According to PBEsol, monoclinic Ni₇Zn₃ in C2/m, No. 12 (ferromagnetic) has an atomic volume of 11.0 Å³/atom.
At the PET-MAD-S 1.6 (machine-learned potential) level, monoclinic V₇Mo₂ in C2/m, No. 12 shows an atomic volume of 14.0 Å³/atom.
According to SCAN, trigonal MnZnS₂ in P3m1, No. 156 (non-spin-polarized) has an atomic volume of 17.5 Å³/atom.
At the r²SCAN level, cubic UNiCu₄ in F4̄3m, No. 216 shows an atomic volume of 13.5 Å³/atom.
According to SevenNet-0 (machine-learned potential), C15 NbCr2 in Fd-3m (+1% uniaxial strain along [110]) has an atomic volume of 14.1 Å³/atom. Experimentally, unstrained NbCr2 (Fd-3m) has a volume of 14.13 Å³/atom (diffraction).
At the r²SCAN level, Ca2MgPt4Al3 in P-4m2 shows an atomic volume of 18.9 Å³/atom.
At the CHGNet 0.3.0 (machine-learned potential) level, rhombohedral NiVF₆ in R3̄, No. 148 (remark: not the ground state) shows an atomic volume of 12.8 Å³/atom.
At the MACE-MPA-0 (machine-learned potential) level, orthorhombic BaMn₂NP in Cmcm, No. 63 (pressure: 2.5 GPa) (remark: not the ground state) shows an atomic volume of 15.3 Å³/atom.
According to r²SCAN+D3(BJ), tetragonal XeF₂ in I4/mmm, No. 139 ([001] axis strained uniaxially by +0.75%) has an atomic volume of 21.0 Å³/atom.
At the vdW-DF2 level, monoclinic PtCu₅ in P2/m, No. 10 shows an atomic volume of 14.0 Å³/atom.
At the rVV10 level, trigonal Ge₃Cl₂Br₄ in P3̄m1, No. 164 shows an atomic volume of 28.6 Å³/atom.
According to HSE06, orthorhombic Sc₃CoAg₂ in Cmmm, No. 65 (ε_biax = -1.2% in the (001) plane) has an atomic volume of 18.3 Å³/atom.
At the r²SCAN+rVV10 level, hexagonal Mn₅Ni in P6̄2m, No. 189 shows an atomic volume of 10.3 Å³/atom.
According to PET-MAD-S 1.6 (machine-learned potential), TlSe-type In₀.₅Ga₀.₅Se (pressure: 2 GPa) has an atomic volume of 24.4 Å³/atom.
According to PBEsol, orthorhombic Co₆Sn₅Al in Cmmm, No. 65 (non-spin-polarized) has an atomic volume of 14.2 Å³/atom.
At the r²SCAN-L level, A15 Cr3Rh in Pm-3n shows an atomic volume of 12.2 Å³/atom.